Crystal, Symmetry, System, Theory, Remark, Result, measured
PdRuFe4, "Cmme, no. 67", ε_biax = +2.4% in the (001) plane, GGA-PBE, -, distance from Pd to its farthest first-shell neighbor 3.078 Å; strain perpendicular to the (001) plane -1.842 %, -
PdNiSi, P-62m, -1% biaxial strain in the (11-20) plane, PET-OMat-S (machine-learned potential), -, average volume per atom 12.6 Å³ per atom, -
VSe, "Cmcm, no. 63", 4 GPa, MACE-MPA-0 (machine-learned potential), doubtful: it relaxed to a cell whose proportions differ from the given one's by over 8%, average volume per atom 17.1 Å³ per atom, VSe (P63/mmc) at ambient pressure: volume = 16.59 Å³/atom (diffraction)
PdCrO2, "C2/m, no. 12", ε_biax = +2% in the (001) plane, GGA-PBEsol, -, lattice parameter a 4.955 Å; unit-cell edge length b 2.987 Å; unit-cell edge length c 6.205 Å; crystal density 7.121 g cm⁻³; average nearest-neighbor distance 1.970 Å; shortest center-to-vertex distance in the O coordination polyhedron 1.962 Å, -
Sc2YN3, "P-3m1, no. 164", -, SevenNet-l3i5 (machine-learned potential), -, Voigt–Reuss–Hill shear modulus 121.5 GPa; Young's modulus (Voigt–Reuss–Hill average) 296.0 GPa; C11 337.0 GPa; C12 96.56 GPa; C13 89.81 GPa; C33 349.0 GPa, -
antifluorite Li2Te, -, -1.5% axial strain in the [001] direction, GGA-PBEsol, -, average volume per atom 22.2 Å³ per atom, unstrained Li2Te (Fm-3m): volume = 22.93 Å³/atom (diffraction)
PdTi3Ge2Si2, "Pm, no. 6", -, SevenNet-0 (machine-learned potential), doubtful: it relaxed to a cell whose proportions differ from the given one's by over 8%, lowest optical-branch frequency at the BZ center (negative for an imaginary mode) 100.3 cm-1, -
chalcopyrite AgGaS2, -, -, PET-OMAD-S (machine-learned potential), -, average volume per atom 21.0 Å³ per atom, volume = 21.30 Å³/atom (diffraction)
pilsenite (Bi4Te3), -, -, DFT-LDA, -, average volume per atom 32.9 Å³ per atom, volume = 34.22 Å³/atom (diffraction)
WS3, "P4/nmm, no. 129", -, GGA-PBEsol, doubtful, energy per atom referenced to the P6/mmm structure 3.99 meV atom⁻¹, -
La2NP, R-3m, -0.5% biaxial strain in the (0001) plane, PET-OMAD-S (machine-learned potential), without LO-TO splitting, maximum zone-center phonon frequency (no LO-TO splitting) 400 cm-1, -
TiTaSiGe, "Pmmn, no. 59", ε_biax = +2.4% in the (100) plane, MACE-MPA-0 (machine-learned potential), -, average volume per atom 16.2 Å³ per atom, -
Rb2CuFeF6, "I4/mmm, no. 139", -, PBE+U, -, magnetization M 0.00 μB/atom, -
NaBS2, Pmc21, -, PET-MAD-S 1.6 (machine-learned potential), doubtful: it includes the strain energy of another functional's geometry, formation energy from the elements -0.80 eV per atom, -
SnSi4, "R3m, no. 160", ε_biax = +1.5% in the (0001) plane, GGA-PBEsol, -, average volume per atom 23.1 Å³ per atom, -
LiPSe2, "Cc, no. 9", -, GGA-PBE, -, theoretical E_gap 0.87 eV, -